O5PRh (space group C2/c), point defect P_i⁰, simulation box of 28 atoms | DFT (r2SCAN) (remark: doubtful) | density of states within about 0.4 eV of the Fermi energy 0.143 states/eV per atom
GaLa3 (space group P6_3/mmc) | HISS | density of states within about 0.4 eV of the Fermi energy 0.818 states/eV per atom
wurtzite AlAs (space group P63mc) | TPSS | cell volume per atom 23.2 Å^3/atom; vs observed: AlAs (F-43m): volume 22.67 Å³/atom (diffraction)
Ag3HfNaS4 (space group P-43m), point defect Vac_Hf⁰, simulation box of 36 atoms | AM05 | net spin magnetization integrated over the cell 2.093 μ_B | largest atomic spin magnetic moment 0.302 μ_B
C2KRb (space group Pnma) | DFT (r2SCAN) (remark: doubtful) | directionally averaged hole effective mass (harmonic mean) 2.316 mₑ
SSc2Se (11-20) (space group R3m), t_film = 5.5 Å | PET-OMat-S (machine-learned potential) | surface energy γ 0.99 J m-2
Cu2O3 (110) (space group Fdd2), t_film = 14.9 Å | DFT-PBEsol | surface energy γ 1.29 J m-2
Co4Ge2LiZn (space group P4/mmm) | BEEF-vdW | calculated E_gap 0.00 eV
MgCd2S3 (space group Cmc21), (010) surface, 7.1 Å film | DFT (r2SCAN) | EA 3.80 eV
AgPSr (11-20) (space group P6_3/mmc), t_film = 6.5 Å | PET-OMAD-S+D3(BJ) (machine-learned potential) | surface energy γ 1.46 J m-2
Ge2Pt2Zn, (11-20) film, approximately 9 Å thick, indexed in the ordered unit cell, with Pd on the outermost Pt sites | hybrid DFT (HSE06) | work function φ 4.49 eV
GeO8SrV2 (100) (space group C2/m), t_film = 8.4 Å | SCAN+rVV10 | calculated lowest direct band-gap energy E_dir 1.676 eV